Calculated properties

Crystal, Space group, System, expt., Method, Remark, Result
SrIrNi, Imma, -, -, PBEsol, -, Debye temperature derived from elastic moduli 287.1 K
WIrNi2Ge2, P4mm, -, -, optPBE-vdW, doubtful: it includes the strain energy of another functional's geometry, formation enthalpy 0.0 eV atom⁻¹
Fr5BrClI3, P1, "ordering with P1 symmetry, 40% of pairs unlike", -, PBEsol, -, mean atomic volume 53 A^3/atom
Ru3CuAl4, Cmmm, -, -, SCAN, -, average DOS within approximately ±0.2 eV of the Fermi level 0.258 states/eV per atom
TaW4Cr4, I4/mmm, under biaxial strain of -2% in the (001) plane, -, PBEsol, -, mean atomic volume 14 A^3/atom
NbRu2Al3, P4/mmm, "+2.25% shear, axes [001] and [100]", -, MS-PBEl, -, average DOS within approximately ±0.2 eV of the Fermi level 0.689 states/eV per atom; strain-induced change in total energy 2.812 meV atom⁻¹; shearing stress 2.788 GPa
C30H18, P21/c, -, "volume = 9.30 Å³/atom (100 K, diffraction)", PET-OMAD-S+D3(BJ) (machine-learned potential), -, mean atomic volume 9 A^3/atom
C3H6N8, P-1, at 1 GPa, "C3H6N8 (P-1) at ambient pressure: volume = 8.57 Å³/atom (150 K, diffraction)", HSE06+D3(BJ), -, mean atomic volume 8 A^3/atom